First-principles data

[DFT-LDA] KSbS2(001) (C2/c), 5.8 Å thin film: calculated direct band gap = 1.041 eV [measured: bulk KSbS2 (C2/c): band gap = 1.67 eV (polycrystal, 300 K, database entry flagged as not calculated)]
[revPBE] Co3Nb3Ge2Si (P-62m): magnetic moment = 0.2 Bohr magnetons per atom
[HSE06@PBE] ordered Ga0.5Al0.5P, (11-20)-oriented film, t_film ≈ 8 Å, surface ∥ parent {110}_cubic, outermost P → Sb: ionization energy = 4.5 eV
[PBE+D4] AlCuAsI (R3m), nanosheet, layer count 4 (remark: doubtful): work function Φ = 4.2 eV
[DFT (PBEsol)] Sn3PbO8 (Cmmm), neutral oxygen vacancy (VO) (site 1 of 3), 24-atom simulation cell: mean outward NN displacement Δr around the defect = -0.036 angstrom, largest displacement of a host atom = 0.600 angstrom
[HSE06@PBE] beta-gallium selenide (P63/mmc), nanosheet, layer count 2: ionization energy = 5.9 eV [measured: GaSe (phase not stated): ionisation energy = 5.4 eV]
[r2SCAN meta-GGA] ordered Ti0.5Zr0.5S1.5Se0.5 (P3m1), substitutional vanadium on the zirconium site, 1/4 substitution (remark: doubtful): cell spin magnetic moment = 1.163 μB, largest atomic spin magnetic moment = 1.313 μB
[DFT-LDA] Au3In (Pmmn), (100) surface, 7.1 Å film: average DOS within approximately ±0.2 eV of the Fermi level = 0.463 states/eV per atom
[vdW-DF-C09] W3Ta(010) (Cmmm), 9.0 Å thin film: average DOS within approximately ±0.2 eV of the Fermi level = 0.678 states/eV per atom
[rVV10] Sc2Se2Te (R-3m), nanosheet, layer count 2: cleavage energy E_cl = 0.3 J/m^2
[PET-OMAD-S (machine-learned potential)] Ca4SiI3Br (P-43m): maximum zone-centre phonon frequency ω_max of the modelled cell = 237.8 cm-1
[DFT-LDA] ordered GaAs0.25P0.75 (P-43m): bulk modulus B_0 = 86 GPa